Calculated properties

compound, symmetry, system, experiment, functional, result
Co2Pt, "C2/m, no. 12", spin polarization neglected, -, DFT (LDA), DOS within ~0.4 eV of EF 2.167 states/eV per atom
Fe2NiPdTe8, "C2/m, no. 12", -, -, DFT (r2SCAN), DOS within ~0.4 eV of EF 0.505 states/eV per atom; spin polarisation near the Fermi level -22.31 %; maximum site-projected spin moment 1.411 μB
AgSb2F12, "P-1, no. 2", -, -, r2SCAN+D3(BJ)-ATM+SOC, DOS within ~0.4 eV of EF 0.212 states/eV per atom
Mn4P3, "C2/m, no. 12", with the lattice vectors of Mn4As3, -, HISS, DOS within ~0.4 eV of EF 0.332 states/eV per atom; spin polarisation near the Fermi level -5.70 %; maximum site-projected spin moment 4.008 μB
La4FeCuCo2Ge8, Cm, -, -, hybrid DFT (HSE06), DOS within ~0.4 eV of EF 0.304 states/eV per atom
Fe2Ni9Pb, P4/mmm, on the lattice of Fe2Ni9Ge, -, DFT (PBEsol), DOS within ~0.4 eV of EF 0.782 states/eV per atom; spin polarisation near the Fermi level -40.14 %; VRH shear modulus G 106.8 GPa; isotropic Young's modulus in the Voigt–Reuss–Hill (VRH) scheme 283.3 GPa; stiffness matrix element C11 375.8 GPa; stiffness matrix element C12 229.4 GPa
NbMoCo10, "R-3, no. 148", -, -, DFT (PBEsol), DOS within ~0.4 eV of EF 1.284 states/eV per atom; spin polarisation near the Fermi level -29.99 %; maximum site-projected spin moment 1.071 μB
Pt3Ti2CuAl6, "Cmmm, no. 65", -, -, DFT (PBEsol), DOS within ~0.4 eV of EF 0.488 states/eV per atom
Zr8SiC3, "R-3m, no. 166", -, -, DFT (r2SCAN), DOS within ~0.4 eV of EF 0.504 states/eV per atom
Sn3Si5C6Ge2, P3m1, -, -, DFT (LDA), DOS within ~0.4 eV of EF 0.147 states/eV per atom
Ta5Mo3N8, "Amm2, no. 38", -, -, DFT (PBEsol), "DOS within ~0.4 eV of EF 0.379 states/eV per atom; VRH shear modulus G 188.8 GPa; isotropic Young's modulus in the Voigt–Reuss–Hill (VRH) scheme 483.2 GPa; Poisson's ratio (Voigt–Reuss–Hill average) 0.280; vL (polycrystal) 6.826 km/s; speed of sound (shear waves, polycrystal) 3.775 km/s"
Mo4Au3O12, "Im-3, no. 204", -, -, rSCAN, DOS within ~0.4 eV of EF 0.288 states/eV per atom
La5Cd2Sn, "I4/mcm, no. 140", ε_biax = -3.6% in the (001) plane, -, DFT (PBEsol), DOS within ~0.4 eV of EF 1.381 states/eV per atom; ΔE vs. the undeformed cell 15.38 meV atom⁻¹; average of the two in-plane principal stresses (tension taken as positive) -1.586 GPa
Mg3WPd12, P4/mmm, at 6 GPa, -, DFT (r2SCAN), DOS within ~0.4 eV of EF 0.663 states/eV per atom
Ti5Pb3, P63/mcm, "+2.4% uniaxial strain along [0001], other dimensions held", -, rSCAN, DOS within ~0.4 eV of EF 0.997 states/eV per atom
HfTi3Co2Au2, Cm, at 15 GPa, -, WC, DOS within ~0.4 eV of EF 0.839 states/eV per atom
Nb3Ru5Ir4, "Pmmm, no. 47", -, -, DFT (PBEsol), "DOS within ~0.4 eV of EF 0.818 states/eV per atom; VRH shear modulus G 171.7 GPa; isotropic Young's modulus in the Voigt–Reuss–Hill (VRH) scheme 436.8 GPa; Poisson's ratio (Voigt–Reuss–Hill average) 0.272; vL (polycrystal) 6.063 km/s; speed of sound (shear waves, polycrystal) 3.394 km/s"
BaMn2Ge2, "I4/mmm, no. 139", FM ordering, "BaMn2Ge2 (I4/mmm): ordered moment 3.66 μB (for Mn, 2 K, neutron powder diffraction)", vdW-DF2, DOS within ~0.4 eV of EF 0.772 states/eV per atom; spin polarisation near the Fermi level -31.08 %; maximum site-projected spin moment 2.425 μB
Pb4Ge7C5, "Pm, no. 6", at 5 GPa, -, vdW-DF-C09, DOS within ~0.4 eV of EF 0.277 states/eV per atom
La6GdSe8, "Fm-3m, no. 225", ε_biax = -2.4% in the (001) plane, -, DFT (PBEsol), DOS within ~0.4 eV of EF 0.782 states/eV per atom; spin polarisation near the Fermi level -38.64 %; maximum site-projected spin moment 6.884 μB; ΔE vs. the undeformed cell 19.50 meV atom⁻¹; average of the two in-plane principal stresses (tension taken as positive) -4.859 GPa
Cr2AuSe4, "Fd-3m, no. 227", -, -, r2SCAN+rVV10, DOS within ~0.4 eV of EF 0.333 states/eV per atom; spin polarisation near the Fermi level 38.08 %; maximum site-projected spin moment 2.994 μB
Mn2Pt10AsP, "I4/mmm, no. 139", FM ordering, -, HISS, DOS within ~0.4 eV of EF 0.297 states/eV per atom; spin polarisation near the Fermi level 1.37 %; maximum site-projected spin moment 4.541 μB
Pt16BiSb, "C2/m, no. 12", -, -, HSEsol, DOS within ~0.4 eV of EF 0.719 states/eV per atom
Sn5SSe8Te, "P3m1, no. 156", with the lattice vectors of Pt5SSe8Te, -, r2SCAN+D3(BJ), DOS within ~0.4 eV of EF 0.169 states/eV per atom